* Ca<sub>2</sub>ZnO<sub>3</sub> (calcium zinc oxide) [Pnma]: DFT-r2SCAN min. optical phonon freq. at Γ (imag. as negative) 78.44 cm^-1
* Ga4N3P [P-43m]: DFT-r2SCAN min. optical phonon freq. at Γ (imag. as negative) 157.9 cm^-1, orientation-averaged phonon thermal conductivity at 300 K 53.95 W m⁻¹ K⁻¹, direction-averaged lattice contribution to the thermal conductivity at 300 K with every element isotopically pure 57.31 W m⁻¹ K⁻¹
* intermetallic TiNiCu [Cmcm]: BEEF-vdW volume 13.2 Å^3/atom
* Ba<sub>3</sub>SrAg<sub>4</sub>Se<sub>6</sub> (barium strontium silver selenide) [Cm], (100) in-plane biaxial strain of -1%: DFT-PBEsol min. optical phonon freq. at Γ (imag. as negative) 39.54 cm^-1
* AlB<sub>2</sub>N<sub>2</sub>P [I-4m2]: PET-OMAD-S (machine-learned potential) bulk modulus B<sub>0</sub> 205 GPa
* NbAs [I41md], +1.8% shear strain between [100] and [001]: TASK computed VBM–CBM gap 0.00 eV [measured: unstrained NbAs (I41md): band gap 0 eV (a metal, no gap)]
* C11b Cr2Al [I4/mmm]: DFT-HSE06 E<sub>f</sub> 0.54 eV per atom [measured: formation enthalpy -32.7 kJ/mol, or -0.113 eV/atom (C11)]
* CaAgO<sub>2</sub> (calcium silver oxide) [C2/m]: DFT-r2SCAN arithmetic mean of the Voigt and Reuss shear moduli 47.55 GPa, E<sub>VRH</sub> 124.2 GPa, Hill-averaged Poisson ratio 0.305, longitudinal wave speed c<sub>L</sub> in a polycrystal 5.509 km/s, transverse sound velocity v<sub>t</sub> of the polycrystalline aggregate 2.916 km/s, Debye characteristic temperature from elastic data 409.0 K
* intermetallic V<sub>2</sub>Au [C2/m]: optB86b-vdW N(E) within ~0.2 eV of E<sub>F</sub> 1.011 states/eV per atom
* Sc<sub>2</sub>InGaN<sub>4</sub> (scandium indium gallium nitride) [Amm2], -2.4% [100] uniaxial strain: PBEsol on HSE06 bands + spin-orbit coupling electron mobility (directional average, 300 K) 667.8 cm²/(V s), electron mobility along the stress direction at 300 K 627.9 cm²/(V s), electron mobility μ<sub>e</sub> at 300 K averaged over directions normal to the stress axis 687.7 cm²/(V s), directionally averaged hole mobility at 300 K 57.02 cm²/(V s), hole mobility along the stress direction at 300 K 86.54 cm²/(V s), average hole mobility perpendicular to the stress at 300 K 42.26 cm²/(V s)
* trigonal BaSi2 [P-3m1], -1.5% biaxial strain in the (0001) plane: rMS-RPBEl N(E) within ~0.2 eV of E<sub>F</sub> 0.266 states/eV per atom, average electron speed at the Fermi level 5.639 10⁵ m/s, elastic strain energy 5.336 meV/atom, mean biaxial stress (tension positive) -2.228 GPa
* intermetallic LaPd<sub>2</sub>Al [R-3m]: DFT (LDA) N(E) within ~0.2 eV of E<sub>F</sub> 0.537 states/eV per atom, average electron speed at the Fermi level 5.242 10⁵ m/s